Simulation summary

[B3LYP] CrB-type PtZr: cell parameter a = 3.457 angstrom, unit-cell parameter b = 10.531 angstrom, c-axis length = 4.331 angstrom
[HSE06] bcc elemental chromium: cell parameter a = 3.059 angstrom; vs experiment: a = 2.885 Å (annealed, X-ray diffraction)
[r²SCAN] Hg3Se2Br2 [C2/m]: atomic volume = 30 Å³ per atom; vs experiment: volume = 28.79 Å³/atom (diffraction)
[rVV10] chalcopyrite copper thiogallate [I-42d]: bulk elastic modulus = 74 GPa; vs experiment: bulk modulus = 96 GPa (chalcopyrite)
[revPBE+D3] h-holmium manganite: cell parameter a = 6.085 angstrom, c-axis length = 11.484 angstrom; vs experiment: a = 6.142, c = 11.42 Å (hexagonal)
[PET-MAD (a learned potential that was trained on r²SCAN), at its own relaxed structure and not DFT's] celestite (strontium sulphate): E_f = -2.4 eV/atom; vs experiment: formation enthalpy = -2.49 eV/atom (298 K)
[r²SCANh] Hg7InS6Cl5 [P-1], on the r2SCAN+rVV10 structure: calculated min. direct gap = 2.51 eV
[HSE06] BaMnF4 (barium manganese tetrafluoride) [Cmc21] (remark: in its own antiferromagnetic order): net magnetization = 0.0 Bohr magnetons per atom
[RPBE] hafnium indium carbide MAX phase: atomic volume = 18 Å³ per atom
[r²SCAN+D3] CsInTe2 [C2/c]: atomic volume = 43 Å³ per atom; vs experiment: volume = 42.56 Å³/atom (293 K, diffraction)
[LDA] NiO [Fm-3m]: Ni spin magnetic moment ms = 1.14 μ_B; vs experiment: ordered moment = 2 μB (for Ni, bulk)
[PBE] α-stannous sulfide [Pnma] (remark: of the electrons alone, at long wavelengths): index of refraction (n) = 3.64, optical anisotropy Δn = 0.204; vs experiment: SnS (Pnma): refractive index = 3.6 (single crystal, doped, infrared reflectivity)